DFT results

trigonal TaMoSTe₃ (P3m1), bismuth at the tellurium position (Bi_Te) (site 3 of 3), doped with 16.7% bismuth by DFT (r2SCAN) (remark: doubtful: the average over energy may be far from the value at the Fermi level itself, and can even change the other way) => density of electronic states g(E) within roughly 0.4 eV on either side of the Fermi level 0.585 states/eV per atom
L12-ordered Au₃Ag, (111) slab, t_film = 7.0 Å by EAM (force field) => specific surface energy 0.94 J m-2
trigonal Al₂GaP₂As (P3m1), (112̄0) slab, t_film = 5.9 Å by DFT-LDA => VBM depth below vacuum 5.52 eV
monoclinic SnGeSi₆O₁₆ (C2) by rigid-ion Morse (force field) => V/N 14.8 Å^3/atom
trigonal titanium disulphide (TiS₂) (P3̄m1) by PBE+D3(BJ) => E_f -1.41 eV atom⁻¹ [experiment: formation enthalpy = -407 kJ/mol, or -1.406 eV/atom (powder, thermochemical tables of Kubaschewski et al.)]
Fe₄Co, thin (100)-oriented layer, film thickness ~11 Å, {211}-oriented with respect to the parent cubic axes by DFT (PBEsol) => largest atomic spin magnetic moment 2.762 Bohr magnetons
monoclinic GaAl₃InSb₅ (Cm) by PBE+D4 => average electron effective mass 0.05 m_0
monoclinic InGa₅Se₆ (Cm), ultrathin sheet, 2 layers thick by r2SCAN+D3(BJ) => computed E_gap 1.88 eV
monoclinic yttrium orthoniobate (YNbO₄) (P2₁) by DFT (PBE) => average electron effective mass 1.52 m_0
trigonal Nb₂S₃Se (P3m1), neutral selenium-site vacancy (V_Se), 24-atom supercell by DFT-LDA (remark: doubtful) => density of electronic states g(E) within roughly 0.4 eV on either side of the Fermi level 0.554 states/eV per atom
tetragonal PdNiSi₂ (P4mm) by DFT (PBEsol) => lowest optical-branch frequency at the BZ center (negative for an imaginary mode) 152.9 1/cm
orthorhombic In₂Ga₂P₃As (Amm2) by DFT (r2SCAN) => average electron effective mass 0.09 m_0
hexagonal HfWC₂ (P6̄m2) by optB86b-vdW => density of electronic states g(E) within roughly 0.4 eV on either side of the Fermi level 0.562 states/eV per atom
B2 nickel monoaluminide, (110) slab, t_film = 8.2 Å by DFT (PBE) => specific surface energy 1.56 J m-2
hexagonal diamond elemental tin, (0001) slab, slab thickness 7.6 Å, H-passivated by DFT (PBE) (remark: doubtful: it includes the strain energy of another functional's geometry) => γ (relative to bulk and molecular H₂) 0.378 J m-2
AlTaO4 (C2/c), (010) surface, 15.0 Å film by DFT (PBE) (remark: doubtful: it includes the strain energy of another functional's geometry) => specific surface energy 1.51 J m-2
Si3Ge2Sn (P3m1), (11-20) surface, 6.0 Å film, hydrogen-capped by DFT (PBE) => VBM depth below vacuum 4.72 eV
orthorhombic ditantalum pentoxide (Ta₂O₅) (Cmmm), (010) slab, t_film = 6.5 Å by PW91 => electron affinity 3.55 eV [experiment: Ta2O5 (phase not stated): electron affinity = 3.3 eV]
monoclinic Mo₂SSe₂Te (P2₁/m), ultrathin sheet, layer count 1 by DFT (r2SCAN) => hole effective mass mh* harmonically averaged over directions 0.631 m_0
hexagonal TaWS₄ (P6̄m2), chromium at the tantalum position (Cr_Ta), sublattice concentration 1/4 by optB88-vdW => density of electronic states g(E) within roughly 0.4 eV on either side of the Fermi level 0.338 states/eV per atom
cubic Mg₃CdO₄ (Pm3̄m) by HSE06@PBE => computed largest gap near EF 2.679 eV, computed HOMO-LUMO gap 2.679 eV
monoclinic CdBiS₂Br (C2/m), (010) slab, t_film = 4.0 Å by DFT-LDA => computed E_gap 2.19 eV
K2NiF4-type Sr₂MnO₄, (001) slab, t_film = 6.3 Å by AM05 (remark: not the ground state; doubtful) => density of electronic states g(E) within roughly 0.2 eV on either side of the Fermi level 0.153 states/eV per atom, spin polarisation near the Fermi level 99.07 %
rhombohedral BiI3 (R-3), sheet, 2 layers by DFT-LDA => VBM depth below vacuum 6.47 eV [experiment: BiI3 (R-3): ionisation energy = 6 eV (film, ultraviolet photoelectron spectroscopy)]